Q: What does DFT-PBE give for Ba$_{3}$SrSn$_{4}$O$_{12}$ in No. 25?
A: The volume is 14.9 Å³ per atom.

Task: estimate the PBE+U result for Ba$_{4}$AgV$_{3}$O$_{12}$ in No. 229.
Answer: volume 13.6 Å³ per atom

Task: estimate the DFT-PBE result for ordered In$_{0.5}$Al$_{1.5}$O$_{3}$ in No. 8 (remark: doubtful: it includes the strain energy of another functional's geometry).
Answer: formation energy -2.53 eV per atom

Q: What does DFT (LDA) give for Sr2LuNbO6 in Amm2 (remark: doubtful)?
A: The electron effective mass is 2.13 electron masses.

Task: estimate the DFT-PBEsol result for CoMoSi in P-62m (at 3 GPa).
Answer: lattice constant a 7.006 Å, lattice constant c 2.633 Å, density 8.143 g/cm³, mean distance to the nearest neighbour 2.502 Å and mean distance from the Co site to its 13 nearest neighbours 2.646 Å

Q: What does DFT-PBE give for BaSrZr2O6 in Amm2 (+1.5% biaxial strain in the (010) plane)?
A: The computed band gap is 3.10 eV.

Task: estimate the DFT-PBE result for ordered Sc$_{0.8}$In$_{0.2}$N in No. 166 ((10$\bar{1}$0) plane strained biaxially by +1.5%, remaining dimensions unchanged).
Answer: hole mass (harmonic mean over directions) 0.407 m_e, energy relative to the unstrained cell 7.273 meV/atom and mean in-plane stress, positive in tension 6.631 GPa

Q: What does DFT-PBEsol give for Zn$_{4}$Si$_{3}$GeN$_{8}$ in No. 1?
A: The volume is 10.5 Å³ per atom.

Task: estimate the HSE06@PBE result for ordered Ge$_{1.5}$Si$_{1.5}$N$_{4}$ in No. 6.
Answer: computed smallest direct gap 4.509 eV

Task: estimate the DFT-PBE result for Li3Fe3NbO8 in R-3m (+0.75% uniaxial strain along [0001]).
Answer: volume 10.5 Å³ per atom

Task: estimate the DFT-PBE result for ordered In$_{1.5}$Ga$_{0.5}$O$_{3}$ in No. 146 (shear strain of +4.5% between the [11$\bar{2}$0] and [0001] directions) (remark: doubtful).
Answer: hole mass (harmonic mean over directions) 1.626 m_e

Task: estimate the SevenNet-l3i5 (machine-learned potential) result for PbTiO3 in Pm-3m (at 5 GPa).
Answer: shear modulus (Hill average) 93.74 GPa, Young's modulus (Hill average) 242.2 GPa, elastic constant C11 322.9 GPa, elastic constant C12 129.3 GPa, elastic constant C44 91.77 GPa and Poisson's ratio (Hill average) 0.292
When PbTiO3 (P4mm) at ambient pressure is measured, the Young's modulus is 81 GPa (298 K). When PbTiO3 (cubic paraelectric, Pm-3m) at ambient pressure is measured, the C11 is 234 GPa (783 K) and the C44 is 62 GPa (783 K). When PbTiO3 (perovskite, P4mm) at ambient pressure is measured, the Poisson's ratio is 0.2 (ceramic, approximate).

Q: What does DFT (LDA) give for BaPbZr$_{2}$O$_{6}$ in No. 25 (+3% strain along [001], no Poisson relaxation) (remark: doubtful)?
A: The hole mass (harmonic mean over directions) is 1.862 m_e and the uniaxial stress, positive in tension is 5.422 GPa.

Q: What does rigid-ion Morse (force field) give for Mg$_{2}$SnSiO$_{6}$ in No. 146?
A: The elastic constant C44 is 51.59 GPa, the Poisson's ratio (Hill average) is 0.302, the longitudinal speed of sound in a polycrystal is 7.476 km/s, the transverse speed of sound in a polycrystal is 3.980 km/s and the elastic Debye temperature is 608.1 K.

Q: What does PET-MAD-S 1.6 (machine-learned potential) give for osmium sesquisilicide in No. 60?
A: The volume is 14.1 Å³ per atom.
Measurements on it find a volume of 13.74 Å³/atom (diffraction).

Q: What does RPBE give for L10 NiFe?
A: The volume is 11.7 Å³ per atom.
As measured, it has a volume of 11.49 Å³/atom (diffraction).